Computed values

crystal; space group; system; expt.; theory; remark; result
hexagonal PbMgS2; P-6m2; -; -; rev-vdW-DF2; -; E_f -0.8 eV/atom
tetragonal RuRhAl2; P4/mmm; -; -; DFT-r2SCAN; doubtful: it includes the strain energy of another functional's geometry; E_f -1.0 eV/atom
AlB2-type yttrium diboride; -; -; -; DFT-PBEsol; -; "DOS within ~0.2 eV of E_F 0.331 states/eV per atom; average v_F 5.988 10⁵ m/s; G_H 159.3 GPa; Young's modulus (Voigt–Reuss–Hill average) 365.7 GPa; elastic tensor component C11 378.9 GPa; elastic tensor component C12 48.82 GPa"
orthorhombic HfWSi4; Amm2; -; -; PET-OMat-S (machine-learned potential); -; "G_H 59.14 GPa; Young's modulus (Voigt–Reuss–Hill average) 156.9 GPa"
WCr3O12; Pm; on the lattice of WMo3O12; -; vdW-DF-cx; doubtful; calculated minimum direct band gap 1.054 eV
tetragonal Sr2HfTiO6; P4/mmm; under 12 GPa; -; DFT-PBEsol; -; cell volume per atom 12 Å^3/atom
monoclinic MnFe3; C2/m; +0.75% strain applied along the [100] axis; -; DFT (LDA); -; "DOS within ~0.2 eV of E_F 1.638 states/eV per atom; average v_F 2.945 10⁵ m/s; energy relative to the unstrained structure 0.952 meV per atom; uniaxial stress (tension positive) 4.258 GPa"
hexagonal Na6SbBi; P-6m2; lattice parameters set to Na6AsBi values; -; DFT-PBEsol; -; "G_H 14.48 GPa; Young's modulus (Voigt–Reuss–Hill average) 36.66 GPa; elastic tensor component C11 53.44 GPa; elastic tensor component C12 20.17 GPa; elastic tensor component C13 7.45 GPa"
L10 NiFe; -; +1.5% strain applied along the [001] axis; unstrained Fe0.5Ni0.5 (alloy, Fm-3m): saturation moment per atom = 1.56 μB (single crystal, 300 K, disordered, volume magnetization); WC; -; magnetic moment per atom 1.6 μB per atom
monoclinic AlIn3PAs3; Pm; under 1.5 GPa; -; DFT-PBE; -; electron effective mass 0.03 m_0
monoclinic HfSSe; C2/m; -; -; PBE0@PBE; -; calculated VBM–CBM gap 2.0 eV
InGaO3; Cm; -1% uniaxial strain along [010]; -; DFT-PBEsol; -; "harmonic mean of the directional hole effective masses 1.839 m_0; energy relative to the unstrained structure 0.830 meV per atom; uniaxial stress (tension positive) -2.206 GPa"
tetragonal Ca4Sc2Mn2O11; P4/mmm; -; -; DFT-r2SCAN; not the ground state; magnetic moment per atom 0.3 μB per atom
tetragonal CsKHCl; P4mm; -1.2% strain applied along the [001] axis; -; DFT (LDA); -; harmonic mean of the directional hole effective masses 1.015 m_0
orthorhombic TiSi2O6; C222; -1.6% strain applied along the [010] axis; -; DFT-PBE; -; "lowest optical phonon frequency at Γ (imaginary shown as negative) -53.50 cm-1; average electronic part of the relative permittivity 2.756"
M'-type yttrium tantalate; -; -; volume = 12.25 Å³/atom (diffraction); DFT-r2SCAN; -; cell volume per atom 12 Å^3/atom
rhombohedral Li6TeO6 (lithium orthotellurate); R-3; +3.6% (0001) biaxial strain; -; DFT-PBE; -; electron effective mass 0.71 m_0
cubic Co2CuSn; F-43m; under 1.5 GPa; -; DFT-PBEsol; -; magnetic moment per atom 0.6 μB per atom
trigonal W2Mo2S3Se5; P3m1; -3% (0001) biaxial strain; -; MACE-MPA-0+D3(BJ) (machine-learned potential); -; "energy relative to the unstrained structure 30.24 meV per atom; average in-plane stress (tensile positive) -8.691 GPa"
tetragonal Zr2W3N5; I4/mmm; -; -; PET-OMat-S (machine-learned potential); -; lowest optical phonon frequency at Γ (imaginary shown as negative) -201.9 cm-1
D03 Fe3Ge; -; -; -; DFT-PBEsol; doubtful; DOS within ~0.2 eV of E_F 0.774 states/eV per atom
trigonal AuPdSn2; P-3m1; lattice parameters set to AuCuSn2 values; -; DFT-PBE; -; lowest optical phonon frequency at Γ (imaginary shown as negative) 61.31 cm-1
tetragonal TiVMnCu; P4mm; -; -; PET-OMat-S (machine-learned potential); without LO-TO splitting; highest-frequency Γ mode without LO–TO splitting 316 cm-1
orthorhombic InGaAsP; Pmm2; -; -; DFT-PBE; -; cell volume per atom 25 Å^3/atom